DFT results

Al2Co (I4/mmm, tetragonal), at the lattice parameters of RuAl2 / r2SCAN+SOC / mean density of states in a window of roughly ±0.2 eV centred on EF 0.190 states/eV per atom / max. atomic spin moment ms 1.149 μB / maximum magnitude of the site-projected orbital moment 0.035 μB
NiAs-type IrSn, under an applied pressure of 12 GPa / r²SCAN / mean density of states in a window of roughly ±0.2 eV centred on EF 0.342 states/eV per atom / ⟨vF⟩ 8.805 10⁵ m/s
AlB2-type chromium diboride, (0001)-plane biaxial strain: -1% / DFT-LDA / mean density of states in a window of roughly ±0.2 eV centred on EF 0.833 states/eV per atom / ⟨vF⟩ 2.875 10⁵ m/s / spin polarisation of the electronic states near the Fermi level 37.39 % / max. atomic spin moment ms 0.363 μB [measured: unstrained CrB2 (hexagonal C32 (AlB2-type), P6/mmm): ordered moment = 0.5 μB (single crystal, for Cr, neutron scattering)]
Ga3Mg2Pt2 (C2/m, monoclinic) / GGA-PBEsol / mean density of states in a window of roughly ±0.2 eV centred on EF 0.257 states/eV per atom
CoPdPt2Si4 (Pm, monoclinic) / GGA-PBEsol (remark: doubtful: the average over energy may be far from the value at the Fermi level itself, and can even change the other way) / mean density of states in a window of roughly ±0.2 eV centred on EF 0.253 states/eV per atom
CuIr7 (Fm-3m, cubic), -3% (001) biaxial strain, out-of-plane dimension fixed / HSE (remark: doubtful: the average over energy may be far from the value at the Fermi level itself, and can even change the other way) / mean density of states in a window of roughly ±0.2 eV centred on EF 0.667 states/eV per atom
Ag7Zn3 (C2/m, monoclinic) / GGA-PBEsol / mean density of states in a window of roughly ±0.2 eV centred on EF 0.244 states/eV per atom
AgSc4Zr (P4/mmm, tetragonal) / MS1 / mean density of states in a window of roughly ±0.2 eV centred on EF 1.317 states/eV per atom